Computed values

Within HSE06@PBE, Ca$_2$TeSe [P4/mmm] is found to have a computed band gap of 2.59 eV.
A sheet of W3MoS6Se2 [Cm] (2 layers) was studied in HSE03, where its computed band gap equals 1.55 eV.
The (11$\bar{2}$0) facet of Zn$_2$SSe [R3m] (3.9 Å thick film) was studied in RPBE, where its computed band gap equals 2.74 eV.
Within PBE+D3(BJ), Be$_2$TeSe [P$\bar{4}$m2] is found to have a computed band gap of 1.80 eV.
Experiment gives bulk Si3N4 (Fd-3m) a band gap of 4.85 eV (powder, soft X-ray emission and absorption). The (0001) surface of β-Si3N4 [P63/m] (4.4 Å film) was studied in DFT (LDA), where its computed band gap equals 1.19 eV.
As measured, bulk YTaO4 (P2/c) has a band gap of 5.1 eV (powder, absorption edge and luminescence excitation). Within HSE06@PBE, the (100) surface of YTaO4 [P21] (10.2 Å film) is found to have a computed band gap of 4.81 eV.
Experimentally, bulk RuO2 (rutile, P42/mnm) has a band gap of 0 eV (metallic, no gap). Within vdW-DF-C09, the (001) facet of rutile-type ruthenium dioxide (4.6 Å thick film) is found to have a computed band gap of 0.00 eV.
PbSiC$_2$ [P$\bar{4}$m2] was studied in DFT (r2SCAN), where its computed band gap equals 1.33 eV.
The (100) facet of Li$_3$AgCl$_3$Br [I4mm] (5.2 Å thick film) was studied in HSE03, where its computed band gap equals 4.47 eV.
Experiment gives YNbO4 (C2/c) a band gap of 4.1 eV (powder, absorption edge and luminescence excitation). YNbO4 [P21/c] was studied in HSE06@PBE, where its computed band gap equals 4.12 eV.
Within HSE06@PBE, the (10$\bar{1}$0) facet of InAlO$_3$ [P6$_3$/mmc] (11.3 Å thick film) is found to have a computed band gap of 2.96 eV.
The (001) facet of Pb$_3$SSe$_2$ [Immm] (19.2 Å thick film) was studied in DFT (r2SCAN), where its computed band gap equals 0.52 eV.
The (010) facet of AuGaO$_3$ [Cc] (6.3 Å thick film) was studied in PBE+D3(BJ), where its computed band gap equals 1.52 eV.
Experiment gives bulk ScN (Fm-3m) a band gap of 0.9 eV. The (001) facet of rock salt scandium nitride (4.5 Å thick film) was studied in DFT (r2SCAN), where its computed band gap equals 0.84 eV.
Measurements on Si (Fd-3m) find a band gap of 1.17 eV (diamond cubic, 0 K, photoluminescence). Within HSE06@PBE, silicon-I is found to have a computed band gap of 1.13 eV.
Within HSEsol, the (11-20) surface of CuYOS [R3m] (7.6 Å film) is found to have a computed band gap of 2.83 eV.
When bulk HfO2 (phase not stated) is measured, the band gap is 5.5 eV. The (001) facet of hafnium oxide [Pbca] (5.1 Å thick film) was studied in HSE06@PBE, where its computed band gap equals 4.84 eV.
In experiments on bulk BaF2 (Fm-3m), the band gap is 10.5 eV. Within hybrid DFT (HSE06), the (111) facet of cubic barium fluoride (14.5 Å thick film) is found to have a computed band gap of 7.77 eV.
The (100) surface of Mg5Se2Te3 [C2/m] (4.6 Å film) was studied in DFT (PBEsol), where its computed band gap equals 1.26 eV.
The (10$\bar{1}$0) facet of Ge$_3$Sn [P$\bar{3}$m1] (10.8 Å layer with hydrogen surface passivation) was studied in DFT (PBEsol), where its computed band gap equals 0.26 eV.
Within HSE06@PBE, a two-dimensional (2D) nanosheet of MgCdI$_4$ is found to have a computed band gap of 3.23 eV.
Experiment gives bulk GeO2 (rutile, P42/mnm) an optical gap of 5.35 eV (direct-allowed transition). The (001) surface of α-PbO2-type GeO2 [Pbcn] (4.8 Å film) was studied in RPBE, where its computed band gap equals 3.57 eV.
A two-dimensional (2D) nanosheet of SnPtS$_2$Se$_2$ [Pm] (2L) was studied in hybrid DFT (HSE06), where its computed band gap equals 1.54 eV.
CoNiSi$_4$ [I4$_1$/amd] was studied in DFT (r2SCAN), where its computed band gap equals 0.00 eV.
Hf$_3$SnO$_8$ [I$\bar{4}$2m] was studied in DFT (PBEsol), where its computed band gap equals 3.52 eV.
Within DFT (PBEsol), the (100) surface of Ta2VC3 [Immm] (9.2 Å film) is found to have a computed band gap of 0.00 eV.
Within PBE+D3(BJ), In3GaSb2P2 [Amm2] is found to have a computed band gap of 0.00 eV.
Within hybrid DFT (HSE06), Sr$_2$TiSnO$_6$ [P4/mmm] is found to have a computed band gap of 4.41 eV.
Within HSE06@PBE, lanthanum zirconate pyrochlore is found to have a computed band gap of 5.78 eV.
Y$_2$PBrCl$_2$ [Pmmm] was studied in DFT (r2SCAN), where its computed band gap equals 0.00 eV.
A two-dimensional (2D) nanosheet of MoReS$_4$ [Pmma] (1L nanosheet) was studied in PBE+D3(BJ), where its computed band gap equals 0.00 eV.
cesium hexachloropalladate(IV) [Fm$\bar{3}$m] was studied in GW (G0W0@PBEsol), where its computed band gap equals 3.64 eV.